Simulation summary

At the GGA-PBEsol level, AlInPAs (Cm) shows a volume per atom of 24.1 Å³/atom. At the EAM (force field) level, CoCu (R-3m) shows a volume per atom of 11.4 Å³/atom. At the DFT-LDA level, SnCuO2 (P4mm) shows a volume per atom of 14.5 Å³/atom. At the SevenNet-l3i5 (machine-learned potential) level, L10 NiMn (remark: doubtful) shows a volume per atom of 12.4 Å³/atom. When it is measured, the volume is 11.89 Å³/atom (diffraction). According to PET-MAD-S 1.6 (machine-learned potential), ordered In0.5Ga0.5P (Cm) has a volume per atom of 22.8 Å³/atom. At the PET-OMAD-S (machine-learned potential) level, Ba3Al2Si2 (Immm) shows a volume per atom of 30.2 Å³/atom. In experiments on Ba3Al2Si2 (Immm), the volume is 29.86 Å³/atom (diffraction). At the GGA-PBE level, GeCSi4 (P-1) shows a volume per atom of 17.1 Å³/atom. According to GGA-PBE, In2Ga2P3As (R3m) has a volume per atom of 24.4 Å³/atom. According to r2SCAN+D3(BJ), Hf2TiS3Se3 (Cm) has a volume per atom of 22.7 Å³/atom. According to PBE+D3(BJ), ZrSnS2Se2 (Pm) has a volume per atom of 23.9 Å³/atom. According to MACE-MPA-0 (machine-learned potential), 2-MnP4 has a volume per atom of 14.3 Å³/atom. In the lab, MnP4 (P-1) shows a volume of 14.61 Å³/atom (diffraction). At the GGA-PBEsol level, In3Al3SbP2As3 (P31m) shows a volume per atom of 25.4 Å³/atom.